| Formula | Space group | Case | Functional | Remark | Result | experimental value |
|---|---|---|---|---|---|---|
| NiCu₃In₂ | #164 | ε_biax = +2.4% in the (101̄0) plane | DFT-PBEsol | - | volume 14 Å³/atom | - |
| AuGa | #11 | - | rev-vdW-DF2 | - | volume 18 Å³/atom | AuGa (Pnma): volume 17.14 Å³/atom (diffraction) |
| Y₂PtNi | #123 | - | DFT-PBEsol | - | formation energy -0.8 eV/atom | - |
| magnesium metavanadate (MgV₂O₆) | #12 | -3.6% strain applied along the [100] axis | MACE-MPA-0 (machine-learned potential) | doubtful: a label or description may not fit the structure that was computed | volume 14 Å³/atom | unstrained MgV2O6 (C2/m): volume 11.28 Å³/atom (diffraction) |
| β-KrF2 | P42/mnm | - | DD-r²SCANH | - | calculated smallest direct gap 7.759 eV | - |
| VPd₇ | #139 | +2% strain applied along the [110] axis | DFT-HSE06 | - | density of states within about 0.2 eV of the Fermi level 0.424 states/eV per atom; energy relative to the unstrained cell 3.242 meV/atom; uniaxial stress, positive in tension 3.347 GPa | - |
| zinc metagermanate (ZnGeO₃) | #12 | - | DFT-r2SCAN | without LO-TO splitting | highest zone-center phonon 790 cm-1 | - |
| Mg3SSe2 | Immm | - | HSE06+BSE | - | refractive index at 589 nm with excitons 2.643 | - |
| Ta₂WSi₆ | #21 | - | rSCAN | - | density of states within about 0.2 eV of the Fermi level 0.255 states/eV per atom | - |
| chalcopyrite cadmium tin diarsenide | #122 | ε_biax = -0.8% in the (110) plane | MACE-MPA-0+D3(BJ) (machine-learned potential) | - | energy relative to the unstrained cell 0.815 meV/atom; mean in-plane stress, positive in tension -0.576 GPa | - |
| Pb₄HgSe₃Te₂ | #160 | - | DFT-HSE06 | - | density 8.327 g/cm³; mean distance to the nearest neighbour 3.006 Å; lattice constant a 4.406 Å; lattice constant c 54.14 Å; mean distance from the Hg site to its 6 nearest neighbours 2.967 Å | - |
| hafnium(IV) oxide (HfO₂) | #205 | - | optB88-vdW | - | highest zone-centre vibration of the computed cell 681.6 cm⁻¹ | - |
| ZrTi3B4 | Pmm2 | - | DFT-r2SCAN | - | density 5.076 g/cm³; mean distance to the nearest neighbour 2.111 Å; lattice constant a 3.096 Å; lattice constant b 3.348 Å; lattice constant c 8.776 Å; mean distance from the Ti site to its first shell of neighbours 2.393 Å | - |
| NbRuSi | #129 | - | DFT-PBEsol | - | formation energy -0.6 eV/atom | - |
| Si3C | C2/m | - | Tersoff (force field) | without LO-TO splitting | highest zone-center phonon 1164 cm-1 | - |
| ordered Ga₀.₅Al₀.₅N | #129 | +4.5% shear, axes [110] and [001] | DFT-r2SCAN | - | lowest optical phonon at the zone centre (negative if imaginary) 173.0 cm⁻¹; mean lattice thermal conductivity at 300 K 18.52 W/(m K); lattice thermal conductivity across the c axis at 300 K 21.00 W/(m K); lattice thermal conductivity along the c axis at 300 K 13.57 W/(m K); mean lattice thermal conductivity at 300 K with a single isotope of each element 18.62 W/(m K) | - |